Simulation summary

compound, symmetry, system, expt., method, remark, result
orthorhombic Ti3MoC4, "Cmmm, orthorhombic", -, -, r2SCAN meta-GGA, -, modulus of elasticity in shear 210 GPa; E-modulus 507 GPa
Na2MgCl4, Imma, -, -, HSE06 hybrid DFT, -, theoretical Eg (direct) 6.28 eV
rhombohedral Hf3WMo(PO4)6, "R3, rhombohedral", -, -, r2SCANh, -, formation enthalpy -2.70 eV/atom
orthorhombic AgSe, "Cmcm, orthorhombic", reaction: release_Se, -, "the RPA on a reaction (on r2SCAN's orbitals, with some energies from r2SCAN)", from its rivals, RPA energy of the decomposition reaction yielding solid selenium -0.21 eV per Se atom
TiTaFe4Al2, P4/mmm, -, -, OFR2, -, mass per unit volume 8.47 g cm⁻³
rhombohedral Ca4PtO6, "R-3c, rhombohedral", -, -, HSE06 hybrid DFT, -, theoretical electronic band gap 4.20 eV
monoclinic Na2Si7As6, "C2/m, monoclinic", -, -, HSE06 hybrid DFT, -, theoretical Eg (direct) 1.20 eV
orthorhombic Ba2PdH4(1 1 1), "Pnma, orthorhombic", -, -, r2SCAN+rVV10, -, E_surf 0.61 J m⁻²
chalcopyrite CuAlS2, I-42d, -, "hole mass 1.1 m_e (single crystal, heavy holes, topmost valence band V1, from exciton translation mass 1.0-1.3, exciton reflectivity analysis)", "HSE06 with spin-orbit coupling where it matters, averaged at 300 K, over all directions", -, avg. mh* at the HSE06 level 1.37 m_0
triclinic WBS4(0 0 1), "P1, triclinic", -, -, "band alignment (HSE06, as a correction to r2SCAN+rVV10)", -, band-edge margin for hydrogen production at pH 7 with the HSE06 hybrid functional 0.34 eV; depth of the valence band edge below the water oxidation level at pH 7 with the HSE06 hybrid functional 0.27 eV; minimum HSE06 band-edge margin of the lowest-energy surface for straddling the water redox potentials at neutral pH 0.27 eV
Hf2TaW3, P-3m1, (12-32) surface, -, r2SCAN meta-GGA, -, E_surf 2.73 J m⁻²
Sc2Os, Pnma, (100) surface, -, r2SCAN meta-GGA, -, E_surf 1.42 J m⁻²
Ag2GaAlO4, P-3m1, -, -, HSE06 hybrid DFT, -, theoretical electronic band gap 2.42 eV
orthorhombic InBrCl2, "Cccm, orthorhombic", -, -, "r2SCAN+rVV10, averaged at 300 K", -, ⟨mh*⟩ 1.65 m_0
hexagonal Ta7Nb12N20, "P-6m2, hexagonal", -, -, GGA-PBEsol, -, mass per unit volume 10.68 g cm⁻³; formation energy ΔEcp relative to the most competing phases 47 meV/atom; total DOS at the Fermi energy 0.18 per eV per atom
tetragonal CuAlSiTe4, "I-4, tetragonal", -, -, HSE06 hybrid DFT, -, theoretical Eg (direct) 2.06 eV
rhombohedral Y6Ta5C11, "R-3m, rhombohedral", -, -, r2SCAN meta-GGA, -, mass per unit volume 8.84 g cm⁻³; formation energy ΔEcp relative to the most competing phases 48 meV/atom; cohesive energy of the solid 7.31 eV/atom; total DOS at the Fermi energy 0.18 per eV per atom
monoclinic LaY5W4Sb2O24, "P2, monoclinic", "neutral tungsten-site vacancy, W-rich", -, GGA-PBEsol, -, formation energy 6.67 eV
cubic arsenic(III) oxide (As4O6), "I-43m, cubic", -, "As4O6 (cubic, Fd-3m): density 3.87 g/cm³; As4O6 (phase not stated): cohesive energy 4.16 eV per atom (heats of formation)", r2SCAN+rVV10, -, mass per unit volume 3.45 g cm⁻³; formation energy ΔEcp relative to the most competing phases 86 meV/atom; cohesive energy of the solid 4.15 eV/atom
n = 2 Ruddlesden–Popper phase SrPr2Al2O7, -, -, -, r2SCAN+rVV10, -, volume per atom 11.8 A^3/atom
Si33C31, P-43m, -, -, r2SCAN meta-GGA, -, modulus of elasticity in shear 193 GPa; E-modulus 448 GPa
orthorhombic Tb2CdS4, "Pnma, orthorhombic", -, -, r2SCAN meta-GGA, -, volume per atom 25.4 A^3/atom
cubic Ni2Zn3Si, "Fd-3m, cubic", -, -, r2SCAN meta-GGA, -, mass per unit volume 7.64 g cm⁻³; formation energy ΔEcp relative to the most competing phases -22 meV/atom; cohesive energy of the solid 3.39 eV/atom; total DOS at the Fermi energy 0.28 per eV per atom
monoclinic Ni5As5Te3(0 0 1), "C2/m, monoclinic", -, -, RPBE, -, H adsorption energy (RPBE) 0.41 eV
La2YB3O9, C2/c, -, -, "an estimate of Ce³⁺'s light (PBEsol ΔSCF and a learned potential's force constants, scaled to measurement)", -, estimated Ce³⁺ 5d→4f emission energy 3.36 eV
orthorhombic ordered Ga0.75Al0.25N, "Pmn21, orthorhombic", -, "Ga0.75Al0.25N (alloy, P63mc): band gap 3.95 eV (film, 106 nm, 300 K, spectroscopic ellipsometry)", r2SCAN meta-GGA, -, theoretical Eg (direct) 2.99 eV
orthorhombic Pd4SnSb3, "Imm2, orthorhombic", -, -, r2SCAN meta-GGA, -, formation enthalpy -0.45 eV/atom
Tl2TeO3, Pban, -, -, DD-r2SCANH with spin-orbit coupling, -, difference between the lowest direct and fundamental band gaps (E_dir − Eg) in DD-r2SCANH 0.00 eV
orthorhombic Zr6ON2(2 1 3), "Pnnm, orthorhombic", -, -, r2SCAN meta-GGA, -, E_surf 2.05 J m⁻²
rhombohedral K2Ti(OH)6, "R-3, rhombohedral", -, -, r2SCAN+rVV10, -, bulk modulus K 46 GPa
monoclinic hafnium (Hf), "Cm, monoclinic", -, "Hf (hexagonal, P63/mmc): density 13.28 g/cm³ (293 K); Hf (α, A3, P63/mmc): cohesive energy 148 kcal/mol (heat of sublimation at 298 K)", r2SCAN meta-GGA, -, mass per unit volume 13.22 g cm⁻³; cohesive energy of the solid 6.33 eV/atom; total DOS at the Fermi energy 0.716 per eV per atom
ThSi, Cmcm, (001) surface, -, r2SCAN+rVV10, -, electron work function 2.96 eV